DFT results

MS2-lithium monoboride by PBE -> mean atomic volume 11 Å³ per atom
SrHgO₂ (R-3m) by PBE -> mean atomic volume 21 Å³ per atom; vs experimental value: SrHgO2 (P3221): volume 20.14 Å³/atom (diffraction)
Cs2AgAuCl6 (P4/mmm) by HSEsol -> mean atomic volume 29 Å³ per atom; vs experimental value: Cs2AgAuCl6 (Fm-3m): volume 28.53 Å³/atom (diffraction)
zirconium(IV) nitride (P4/mmm) by r²SCAN -> mean atomic volume 13 Å³ per atom; vs experimental value: Zr3N4 (I-43d): volume 10.94 Å³/atom (diffraction)
PaSbTe (P4/nmm) by r2SCAN+rVV10 -> mean atomic volume 29 Å³ per atom
ordered AuI₂.₅Br₀.₅ (P1) by r2SCAN+rVV10 -> mean atomic volume 36 Å³ per atom
Cs₂KCoF₆ (Fm-3m) by r2SCAN+U -> mean atomic volume 18 Å³ per atom
bismuth monoselenide (Pnnm) by r2SCAN+rVV10 -> mean atomic volume 30 Å³ per atom; vs experimental value: BiSe (Fm-3m): volume 26.87 Å³/atom (diffraction)